Simulation summary

| Crystal | Symmetry | Case | observed | Functional | Result |
|---|---|---|---|---|---|
| orthorhombic potassium palladium telluride K2PdTe2 | Immm | - | - | r2SCAN | magnetic moment per atom 0.00 μB/atom |
| tetragonal TlAsO3 | P-421c | spin polarization neglected | - | r2SCAN+rVV10 | crystal density 6.54 g/cm^3; atomisation energy per atom 4.04 eV per atom |
| FeVO4 | F-43m | - | - | PBE | magnetic moment per atom 0.00 μB/atom |
| cubic zinc molybdenum oxide ZnMo2O4 | Fd-3m | - | - | r2SCAN+U | magnetic moment per atom 0.00 μB/atom |
| orthorhombic potassium gold oxide K3AuO2 | Ibam | - | - | r2SCAN | magnetic moment per atom 0.00 μB/atom |
| monoclinic lithium scandium sulfide LiSc5S8 | C2/m | - | - | HSE06 | computed minimum direct band gap 1.46 eV |
| rhombohedral calcium bismuth sulfide CaBi2S4 | R-3m | - | - | r2SCAN | crystal density 5.31 g/cm^3; energy relative to competing phases 31 meV/atom |
| Ba2OSe | P4/nmm | - | - | r2SCAN | formation energy per atom -2.55 eV per atom |
| rhombohedral uranium hafnium zirconium nitride UHf2ZrN4 | R-3m | - | - | r2SCAN | crystal density 12.38 g/cm^3; energy relative to competing phases 22 meV/atom; atomisation energy per atom 7.24 eV per atom; N(EF) 0.37 per eV per atom |
| hexagonal sodium lithium aluminum phosphide Na4LiAl2P | P-6m2 | - | - | LAK | crystal density 1.76 g/cm^3; N(EF) 0.074 per eV per atom |
| monoclinic Gd2MgSiO6 | P21/c | - | - | r2SCAN | maximum local magnetic moment 6.86 Bohr magnetons; saturation magnetization 0.00 T; energetic preference for ferromagnetism over the lowest-lying alternative ordering -2 meV per magnetic atom |
| tetragonal cesium silver selenide CsAgSe | I4/m | - | - | HSE06 | magnetic moment per atom 0.00 μB/atom |
| orthorhombic yttrium palladium silicide Y3Pd2Si3 | Cmcm | - | - | r2SCAN | computed energy gap 0.00 eV |
| NaMn(OH)4 | P-1 | - | - | r2SCAN+rVV10 | computed energy gap 1.87 eV |
| NaMg2MnTe4 | Pmn21 | - | - | PBE | magnetic moment per atom 0.50 μB/atom |
| orthorhombic lutetium nickel carbide LuNiC2 | Amm2 | - | - | r2SCAN | bulk elastic modulus 178 GPa |
| ZrOSe | P-3m1 | - | - | HSE06+D3 | computed energy gap 1.41 eV |
| CoMnSi2N4 | P2221 | - | - | r2SCAN | formation energy per atom -0.88 eV per atom |
| LaBC5 | I-4m2 | - | - | r2SCAN | crystal density 5.84 g/cm^3; energy relative to competing phases 1120 meV/atom; atomisation energy per atom 6.04 eV per atom; N(EF) 0.23 per eV per atom |
| MnO(SeO3) | P21/m | - | MnO(SeO3) (α, NiSO4 type, Cmcm): density 4.311 g/cm³ (X-ray density) | r2SCAN+rVV10 | crystal density 4.66 g/cm^3; energy relative to competing phases 122 meV/atom; atomisation energy per atom 4.26 eV per atom |
| hexagonal Na2MgPb intermetallic | P63/mmc | - | volume 28.75 Å³/atom (293 K, diffraction) | r2SCAN+rVV10 | mean atomic volume 27.9 A^3/atom |
| triclinic Ca2H(BH4)3 | P1 | - | - | HSE06 | computed energy gap 3.94 eV |
| cubic CsPbCl3 | Pm-3m | temperature: 500 | - | self-consistent phonons (a learned potential corrected by PBEsol, on DFT's structure as the potential relaxed it when warm) | lowest static phonon frequency in the supercell at 500 K from SCPH with a PBEsol-corrected machine-learning potential -12 cm⁻¹; static SCPH frequency of the lowest cell-doubling mode at 500 K with a PBEsol-corrected potential -12 cm⁻¹; lowest static ω_opt(Γ) (SCPH, 500 K, PBEsol-corrected potential) 34 cm⁻¹; static SCPH frequency of the lowest Γ-point optical mode (when that mode is polar) at 500 K with a PBEsol-corrected potential 34 cm⁻¹; anharmonicity measure σ at 500 K including zero-point motion (SCPH, PBEsol-corrected potential) 0.62; volume per atom at 500 K (SCPH, PBEsol-corrected ML potential) 36.47 A^3/atom |
| orthorhombic cesium silver selenide Cs3AgSe | Pnma | - | - | r2SCAN | mean atomic volume 57.0 A^3/atom |